Calculated properties

[HSE06 hybrid DFT] MnP-type iridium monosilicide (remark: doubtful: it includes the strain energy of another functional's geometry): formation energy = -0.86 eV/atom [expt.: formation enthalpy = -127.6 kJ/mol (powder, high-temperature mixing calorimetry)]
[r2SCAN meta-GGA] YOs2Al2B (space group P4/mmm): formation energy = -0.60 eV/atom
[r²SCAN+SOC] hexagonal CdV4GaC2 (space group P-6m2): formation energy = -0.50 eV/atom
[DFT-LDA] trigonal Ta2NbMoP4 (space group P3m1): formation energy = -0.97 eV/atom
[HSE06 hybrid DFT] rhombohedral Ti3Mo3SnGe (space group R3) (remark: doubtful: it includes the strain energy of another functional's geometry): formation energy = -0.31 eV/atom
[RPA@r²SCAN] cubic NbNiSn (space group F-43m): formation energy = -0.22 eV/atom
[r²SCAN+SOC] monoclinic InGa2BSb3P (space group Cm): formation energy = 0.01 eV/atom
[DFT-LDA] trigonal Si2TiS3Se3 (space group P3m1) (remark: doubtful: it includes the strain energy of another functional's geometry): formation energy = -0.79 eV/atom
[r²SCAN+D3(BJ)-ATM] tetragonal lithium zinc phosphate (LiZnPO4) (space group I-4) (remark: doubtful: it includes the strain energy of another functional's geometry): formation energy = -2.34 eV/atom
[GGA-PBEsol] tetragonal TaNi2Si2 (space group I4/mmm): formation energy = -0.58 eV/atom
[optB88-vdW] orthorhombic TaMoCuPt (space group Pmmm): formation energy = -0.19 eV/atom
[HSE06 hybrid DFT] trigonal Cd2Pb2SSe3 (space group P3m1) (remark: doubtful: it includes the strain energy of another functional's geometry): formation energy = -0.55 eV/atom